First-principles data

PBEsol predicts that a two-dimensional (2D) nanosheet of ZrSSe has a calculated minimum direct band gap of 1.179 eV. PBE predicts that In3GaNAs3 [No. 160] has a calculated band gap Eg of 0.00 eV. r2SCAN+D4 predicts that Al3B5As8 [No. 8] (+2% biaxial strain in the (010) plane) has a N(E) within ~0.4 eV of EF of 0.100 states/eV per atom. PBEsol predicts that LaScS2Cl2 [No. 160] (at 6 GPa) has an average volume per atom of 21.3 Å^3/atom. SevenNet-0 (machine-learned potential) predicts that Mg4TeSe3 [R3m] (-1% biaxial strain in the (0001) plane) has an average volume per atom of 28.3 Å^3/atom. PBEsol gives AgCuPdSn [No. 216] an a of 6.336 Å, a calculated density of 10.35 g/cm^3 and a mean nearest-neighbor separation of 2.744 Å. PBE predicts that Pr2VCrO6 [No. 123] has a formation enthalpy of -2.76 eV atom⁻¹. AM05 predicts that NaGa4 [No. 139] has an average volume per atom of 19.8 Å^3/atom. When it is measured, the volume is 20.17 Å³/atom (diffraction). PBE+D3(BJ) predicts that HfTiTe4 [No. 164] (-1.5% uniaxial strain along [11-20]) has an a of 3.787 Å, a length of lattice vector c of 12.97 Å, a calculated density of 7.663 g/cm^3, a mean nearest-neighbor separation of 2.804 Å, a minimum first-shell coordination distance d_min of Ti of 2.757 Å and a longest Ti bond length in the first coordination shell of 2.768 Å. PW91 predicts that SnGe2C [No. 187] has a formation enthalpy of 0.52 eV atom⁻¹. PBEsol gives TlGaPAs [No. 156] (+2% uniaxial strain along [0001], other dimensions held) (remark: doubtful) a N(E) within ~0.2 eV of EF of 0.053 states/eV per atom. PBEsol gives zinc-blende mercury(II) selenide [No. 216] (remark: doubtful) a calculated density of 7.995 g/cm^3. Measurements on it find a density of 8.19 g/cm³ (tiemannite).